DFT results

## ordered AlSe0.5S0.5 (space group Pmn2_1), -1.6% uniaxial strain along [100]
DFT-PBE results
volume: 25.1 Å³ per atom

## zinc-blende AlP (space group F-43m), at 6 GPa
PET-MAD-S 1.6 (machine-learned potential) results
volume: 19.2 Å³ per atom

## ordered Mg0.4Zn0.6O (space group Cm), -0.5% biaxial strain in the (001) plane
DFT-r2SCAN results
lattice constant a: 10.62 Å
lattice constant b: 3.216 Å
lattice constant c: 7.897 Å
density: 4.574 g/cm³
mean distance to the nearest neighbour: 1.964 Å
shortest distance from Mg to its first shell of neighbours: 1.955 Å

## Li2AuAgSn2 (space group P-6m2)
DFT (LDA) results
lattice constant a: 4.633 Å
lattice constant c: 5.939 Å
density: 8.365 g/cm³
mean distance to the nearest neighbour: 2.768 Å
shortest distance from Sn to its first shell of neighbours: 2.675 Å
longest distance from Sn to its first shell of neighbours: 3.063 Å

## HfSiO4 (space group F-43m)
PET-MAD-S 1.6 (machine-learned potential) results
volume: 22.9 Å³ per atom
experiment: HfSiO4 (I41/amd): volume = 10.73 Å³/atom (diffraction)

## Hf2CoRu2Si4 (space group Imm2)
DFT-PBE results
formation energy: -0.45 eV per atom

## WS2, two-dimensional (2D) nanosheet
DFT-PBEsol results
electron affinity: 3.79 eV

## Ta3NbO10 (space group Pm)
DFT (LDA) results
lattice constant a: 3.851 Å
lattice constant b: 3.807 Å
lattice constant c: 12.90 Å
density: 6.989 g/cm³
mean distance to the nearest neighbour: 1.895 Å
β of the conventional cell: 90.10 °

## In2Al2BAs5 (space group Cm), -3% biaxial strain in the (001) plane
DFT-PBEsol results
calculated band gap: 0.34 eV

## Ni5Cu3In4 (space group P3m1)
DFT-PBE results
remark: doubtful: it includes the strain energy of another functional's geometry
formation energy: -0.01 eV per atom

## TaVN2 (space group P-6m2), +1% biaxial strain in the (0001) plane
DFT-r2SCAN results
strain normal to the (0001) plane: -0.308 %

## Sc4In3N7 (space group R-3m)
DFT-PBE results
volume: 12.1 Å³ per atom

## SnZnTe2 (space group R3m)
HSE06@PBE results
calculated band gap: 0.50 eV

## quartz (SiO2) (space group P3_221), +0.5% biaxial strain in the (0001) plane
DFT (LDA) results
volume: 12.4 Å³ per atom
experiment: unstrained SiO2 (P3121): volume = 12.62 Å³/atom (diffraction)

## CaCu3Zn2 (space group Cmmm), -2% biaxial strain in the (010) plane
DFT-PBE results
remark: doubtful
mean in-plane stress, positive in tension: -2.907 GPa

## ordered Ga0.2Al0.8 (space group I4/mmm)
DFT-r2SCAN results
remark: doubtful
density of states within about 0.2 eV of the Fermi level: 0.370 states/eV per atom

## rock-salt ScN (space group Fm-3m), +1% biaxial strain in the (001) plane
DFT-PBE results
remark: without LO-TO splitting
highest zone-center phonon frequency: 302 cm⁻¹
experiment: ScN (Fm-3m): highest zone-centre phonon = 340.7 cm⁻¹ (film, spectroscopic ellipsometry)

## Zn2SeTe (space group R3m)
AM05 results
lowest optical phonon at the zone centre (negative if imaginary): 39.72 cm⁻¹

## Sr7CaHf8O24 (space group Pm-3m)
DFT-PBE results
remark: doubtful
hole mass (harmonic mean over directions): 1.264 m_e

## KNa4AuSb2 (space group R-3m)
DFT-PBEsol results
mean electron effective mass: 0.51 electron masses

## AsTe (space group Fm-3m)
revTPSS results
volume: 25.3 Å³ per atom

## monoclinic Cr3Se4, +1.6% uniaxial strain along [010]
DFT (LDA) results
net magnetic moment: 1.43 μB per atom

## Ga2AlAs3 (space group Imm2), +3% uniaxial strain along [010]
B3LYP results
calculated smallest direct gap: 1.789 eV

## Pt3PdSi4 (space group Pm)
DFT-PBE results
lattice constant a: 5.647 Å
lattice constant b: 3.593 Å
lattice constant c: 6.031 Å
density: 10.91 g/cm³
mean distance to the nearest neighbour: 2.442 Å
β of the conventional cell: 90.10 °